DFT results

When CdHgZnTe3 in No. 9 is calculated with DFT-PBE, the enthalpy of formation is -0.4 eV/atom.
When PbSnO3 (Fd-3m) is measured, the band gap is 2.8 eV (powder, UV-vis diffuse reflectance). When cubic perovskite PbSnO3 in Pm-3m (started as Pm-3m) is calculated with DFT-PBEsol, the calculated E_g is 1.4 eV.
We ran MACE-MPA-0+D3(BJ) (machine-learned potential) on ordered YIn0.5Ga0.5O3 in No. 146 and found that its second-order elastic constant C44 is 58.84 GPa, its polycrystalline Poisson's ratio ν (Hill average) is 0.329, its longitudinal sound velocity v_l (polycrystalline) is 6.331 km s⁻¹, its isotropic aggregate V_S is 3.196 km s⁻¹ and its Θ_D (elastic) is 453.5 K.
When EuNi2GeSb in No. 129 is calculated with PBE+U, the mean atomic volume is 19 Å3/atom.
When ordered In0.4Ga0.4Al0.2Sb in No. 160 is calculated with DFT-r2SCAN, the lowest Γ-point phonon frequency excluding acoustic modes (imaginary reported as negative) is 28.64 cm-1.
We ran DFT (LDA) on ordered Sc0.5Ga0.5N in No. 12 and found that its enthalpy of formation is -1.3 eV/atom.
We ran RPBE on Co2Cu in P4/mmm and found that its DOS within ~0.2 eV of E_F is 1.487 states/eV per atom, its average v_F is 2.335 10⁵ m/s, its near-E_F spin polarization is -79.09 % and its highest spin magnetic moment among all atomic sites is 1.830 μ_B.
In the lab, LiAlO2 (phase not stated) shows a refractive index of 1.6223 (at 589 nm, middle principal value). We ran DFT-PBEsol on LiAlO2 in No. 166 and found that its lowest Γ-point phonon frequency excluding acoustic modes (imaginary reported as negative) is -234.8 cm-1, its one-third of the trace of the high-frequency dielectric tensor is 3.056, its zero-frequency electronic refractive index (directional average) is 1.748 and its optical anisotropy Δn (n_e − n_o) is -0.084.
Experimentally, NaBiO2 (C2/c) has a volume of 15.60 Å³/atom (diffraction). When NaBiO2 in No. 194 is calculated with MACE-MPA-0 (machine-learned potential), the mean atomic volume is 19 Å3/atom.
When SnCSi2O8 in No. 143 (on the lattice of GeCSi2O8) is calculated with DFT-PBE, the calculated minimum vertical band gap is 2.659 eV.
We ran AM05 on α-Bi2O3 and found that its hole conductivity effective mass (directional harmonic mean) is 1.196 m₀.
We ran MACE-MPA-0 (machine-learned potential) on InAu7O4 in No. 12 (remark: without LO-TO splitting) and found that its top zone-centre optical mode is 499 cm-1.